Simulation summary

compound, space group, system, functional, remark, result, measured
PbNi₂Br₆ (lead nickel bromide), "P3̄1m, No. 162", -, HSE06 hybrid DFT, -, electron effective mass 1.79 m₀, -
intermetallic Ta₄Ir₅Bi₅, "I4̄, No. 82", -, MACE-MPA-0+D3(BJ) (machine-learned potential), -, "elastic stiffness coefficient c44 18.01 GPa; Hill-averaged Poisson ratio 0.438; speed of sound (longitudinal, polycrystalline) 3.013 km/s; aggregate shear-wave velocity V_S 1.002 km/s; elastic-constant Debye temperature T_D 120.9 K", -
YbScRh₂Te₂ (ytterbium scandium rhodium telluride), "P4̄m2, No. 115", (001) plane strained biaxially by -0.5%, MS2, -, density of states within about 0.2 eV of the Fermi energy 0.551 states/eV per atom, -
C₄Cl₄S₃, "P1̄, No. 2", -, r²SCAN+D3(BJ), -, computed energy band gap 1.98 eV, -
ordered Sn₀.₂Si₀.₈C, "Cm, No. 8", -, TPSS, doubtful: it includes the strain energy of another functional's geometry, formation energy per atom -0.10 eV per atom, -
ZrTa₂C (zirconium tantalum carbide), "Cmmm, No. 65", -, DFT-LDA, -, density of states within about 0.2 eV of the Fermi energy 0.543 states/eV per atom; mean Fermi velocity ⟨v_F⟩ 3.516 10⁵ m/s, -
TiZr2CrN4, R3m, -, PBEsol+DMFT, -, computed energy band gap 0.00 eV, -
Cd4MnSe4Te, I-4, -, PET-OMat-S (machine-learned potential), -, bulk modulus B_0 42 GPa, -
AgBC₄N₄, "P4̄3m, No. 215", -, DFT (PBEsol), -, onset energy of strong light absorption (abs. coeff. 10/μm) 4.181 eV; spectral reflectance at 589 nm 8.017 %; index of refraction at 589 nm 1.790; k (589 nm) 0.000; index of refraction at 193 nm 2.068; k (193 nm) 0.127, -
GeF₄, "C2/c, No. 15", -, evGW0@PBEsol, -, computed energy band gap 11.13 eV, -
ordered YGa₂Sc₀.₅Al₀.₅N₄, "Amm2, No. 38", uniaxial strain ∥ [001]: -2%, DD-r²SCANH, -, computed energy band gap 2.90 eV, -
FePtPdCu, F-43m, -, r2SCAN meta-GGA, -, density of states within about 0.2 eV of the Fermi energy 0.569 states/eV per atom; mean Fermi velocity ⟨v_F⟩ 4.125 10⁵ m/s; spin polarization around the Fermi energy -61.94 %; highest spin magnetic moment among all atomic sites 3.465 Bohr magnetons, -
Fe3As2O8, P-1, "+2% biaxial strain in the (001) plane, other dimensions held", HSE06 hybrid DFT, -, computed energy band gap 2.32 eV, -
Li₂ZnGeSe₄, "I4̄2m, No. 121", constrained to the Li₂ZnGeS₄ lattice, HSE06 hybrid DFT, -, mean nearest-neighbor separation 2.328 Å; average distance from the Se site to its 4 nearest neighbors 2.345 Å, -
TiNbSi2As2, P4mm, -, PET-OMAD-S (machine-learned potential), -, bulk modulus B_0 138 GPa, -
Lu₂SbBi, "R3̄m, No. 166", -, SOGGA, -, formation energy per atom -0.87 eV per atom, -
intermetallic Pd₅Cu₄, "I4/mmm, No. 139", -, DFT (PBEsol), without LO-TO splitting, highest Γ-point phonon frequency 225 cm⁻¹, -
ZrNi₄Sb (zirconium nickel antimonide), "F4̄3m, No. 216", (001) plane strained biaxially by +2.4%, HSE06 hybrid DFT, -, net spin moment 0.20 μB per atom, -
MnP-type PdSn, -, uniaxial strain ∥ [100]: +0.75%, DFT (PBEsol), -, density of states within about 0.2 eV of the Fermi energy 0.239 states/eV per atom; strain energy 0.213 meV per atom; longitudinal stress in uniaxial tension (+) or compression (−) 0.565 GPa, -
CdMg₅S₆ (cadmium magnesium sulfide), "P3m1, No. 156", -, HSE06 hybrid DFT, -, "elastic stiffness coefficient c33 101.7 GPa; elastic stiffness coefficient c44 17.96 GPa; Hill-averaged Poisson ratio 0.345; speed of sound (longitudinal, polycrystalline) 5.852 km/s; aggregate shear-wave velocity V_S 2.845 km/s; elastic-constant Debye temperature T_D 334.2 K", -
VCoSi, P-62m, -, MACE-MPA-0 (machine-learned potential), -, "elastic stiffness coefficient c44 144.8 GPa; Hill-averaged Poisson ratio 0.309; speed of sound (longitudinal, polycrystalline) 7.024 km/s; aggregate shear-wave velocity V_S 3.691 km/s; elastic-constant Debye temperature T_D 536.6 K", -
beta-SnS, -, (010) plane strained biaxially by +1%, DFT (PBEsol), -, mean atomic volume 23.4 A^3/atom, unstrained SnS (Pnma): volume = 24.19 Å³/atom (diffraction)
V₂Ti₃Si₄ (vanadium titanium silicide), "P2₁/c, No. 14", -, PET-OMAD-S (machine-learned potential), -, bulk modulus B_0 154 GPa, -
PbBiAsSe₅, "P1̄, No. 2", -, AM05, -, hole effective mass m_h* harmonically averaged over directions 0.724 m₀, -